We ran DFT-r2SCAN on Pd5TlSb (palladium thallium antimonide) (#123) and found that its average volume per atom is 17.6 Å³ per atom.

We ran DFT-r2SCAN on C14 TiCr2 and found that its average volume per atom is 13.2 Å³ per atom. In experiments on it, the volume is 14.05 Å³/atom (diffraction).

When SrGaSn intermetallic (#194) is calculated with DFT-r2SCAN, the average volume per atom is 28.4 Å³ per atom. When it is measured, the volume is 27.91 Å³/atom (diffraction).

When chalcopyrite CuInTe2 is calculated with HSEsol, the average volume per atom is 29.4 Å³ per atom. As measured, CuInTe2 (I-42d) has a volume of 29.33 Å³/atom (diffraction).

We ran r²SCAN+rVV10 on α-CdP2 and found that its average volume per atom is 23.1 Å³ per atom. In experiments on it, the volume is 23.07 Å³/atom (diffraction).

We ran DFT-r2SCAN on NbVGeC (#164) and found that its average volume per atom is 13.1 Å³ per atom.

When CaSeO3 (R-3) is calculated with DFT-r2SCAN, the average volume per atom is 16.2 Å³ per atom.

We ran DFT-r2SCAN on wurtsalt ZnZrN2 (#156) and found that its average volume per atom is 12.3 Å³ per atom.

When jeppeite (K2Ti6O13) is calculated with r²SCAN+rVV10, the average volume per atom is 12.6 Å³ per atom. As measured, it has a volume of 12.73 Å³/atom (diffraction).

We ran DFT-r2SCAN on Mo3Si4 (molybdenum silicide) (#139) and found that its average volume per atom is 13.7 Å³ per atom.

We ran r²SCAN+rVV10 on CoSeO4·H2O (C2/c) and found that its average volume per atom is 10.4 Å³ per atom.

When La2In3Ge3 (Cm) (no spin) is calculated with DFT-r2SCAN, the average volume per atom is 25.8 Å³ per atom.